{"compound": "monoclinic GeSi2", "space_group": "C2/c", "method": "GFN1-xTB (tight binding)", "remark": "doubtful: the gap is so narrow that the bands may be inverted", "electron effective mass m* [mₑ]": 0.42}
{"compound": "In2GaAs3", "space_group": "P63mc", "method": "PET-OMat-S (machine-learned potential)", "formation energy from the elements [eV/atom]": -0.24}
{"compound": "orthorhombic CoFeNi4Pt2", "space_group": "Pmmm", "system": "(001) in-plane biaxial strain of -0.8%", "method": "DFT (LDA)", "net magnetic moment μ [μB/atom]": 0.93}
{"compound": "rhombohedral InO4ScZn", "space_group": "R3m", "system": "[0001]–[11-20] shear strain: +3%", "method": "DFT-PBEsol", "energy difference ΔE with respect to the unstrained lattice [meV per atom]": 1.834, "τ_shear [GPa]": 1.555}
{"compound": "FeCoB2", "space_group": "Pmn21", "system": "+1.5% biaxial strain in the (010) plane, other dimensions held", "method": "DFT-PBEsol", "average nearest-neighbor distance [Å]": 1.970, "shortest Co nearest-neighbour distance [Å]": 2.092, "longest Co–X distance (X = first-shell neighbor) [Å]": 2.130}
{"compound": "monoclinic Ge6Si5Sn", "space_group": "Pm", "system": "-0.8% [100] uniaxial strain", "method": "DFT-r2SCAN", "electron effective mass m* [mₑ]": 0.27}
{"compound": "monoclinic B3Co4", "space_group": "C2/c", "method": "PET-OMat-S (machine-learned potential)", "remark": "without LO-TO splitting", "highest Γ-point phonon frequency [cm^-1]": 720}
{"compound": "trigonal Ge7Pb", "space_group": "P3m1", "method": "DFT-PBE", "formation energy from the elements [eV/atom]": 0.11}
{"compound": "trigonal Al3NP2", "space_group": "P3m1", "method": "revPBE", "remark": "without LO-TO splitting", "highest Γ-point phonon frequency [cm^-1]": 644}
{"compound": "ZrTe2I2", "system": "sheet, on the lattice of ThTe2I2", "method": "DFT-HSE06", "electron affinity [eV]": 4.20}
{"compound": "tetragonal Al6TiW", "space_group": "P4/mmm", "method": "DFT-PBE", "remark": "without LO-TO splitting", "highest Γ-point phonon frequency [cm^-1]": 365}
{"compound": "GaAlO3", "space_group": "R-3c", "method": "PBE+D3", "electron effective mass m* [mₑ]": 0.30}
{"compound": "ScGeSbTe4", "space_group": "Cccm", "method": "DFT-PBE", "energy relative to the ordered I-4m2 structure [meV per atom]": 13.12}
{"compound": "MnFeCo", "space_group": "I4mm", "system": "+1.12% shear strain between [100] and [001]", "method": "DFT-PBE", "remark": "doubtful", "net magnetic moment μ [μB/atom]": 0.46}
{"compound": "monoclinic CdMg2S3SeZn", "space_group": "Cm", "system": "(001) in-plane biaxial strain of -2.4%", "method": "PBEsol+D3(BJ)", "electron effective mass m* [mₑ]": 0.20}
{"compound": "hexagonal zinc telluride (ZnTe)", "space_group": "P6_222", "measured": "ZnTe (cubic, F-43m): band gap 2.26 eV (300 K)", "method": "PBE+D3(BJ)", "calculated band-gap energy [eV]": 0.58}
{"compound": "rhombohedral manganese sulfide (MnS)", "space_group": "R-3m", "system": "keeping the MnSe lattice", "method": "DFT (LDA)", "calculated band-gap energy [eV]": 0.80}
{"compound": "SeTeW", "system": "two-dimensional crystal", "method": "DFT-PBE", "remark": "doubtful", "electron affinity [eV]": 3.92}
{"compound": "half-Heusler CdLiP", "space_group": "F-43m", "method": "DFT-PBEsol", "volume [Å³ per atom]": 18.4}
{"compound": "tetragonal ordered In0.5Ga0.5N", "space_group": "P-4m2", "system": "(001) biaxial strain, ε_∥ = +1%, ε_⊥ = 0", "measured": "In0.5Ga0.5N (alloy, wurtzite, P63mc): band gap 1.75 eV (film, 295 K, optical absorption)", "method": "HSE06@PBE", "calculated minimum vertical band gap [eV]": 1.252}
{"compound": "cubic ordered CsI0.5Br0.5", "space_group": "Fm-3m", "system": "(001) in-plane biaxial strain of +0.8%", "method": "DFT-PBEsol", "static dielectric constant ε_0": 9.1}
{"compound": "tetragonal MoRu2Ti", "space_group": "P4/mmm", "method": "DFT-PBE", "formation energy from the elements [eV/atom]": -0.27}
{"compound": "tetragonal Ge4InPdY2", "space_group": "P4/mmm", "method": "DFT-PBEsol", "formation energy from the elements [eV/atom]": -0.58}
{"compound": "rhombohedral Ca3FeGaO6", "space_group": "R-3c", "method": "PBE+U", "volume [Å³ per atom]": 12.1}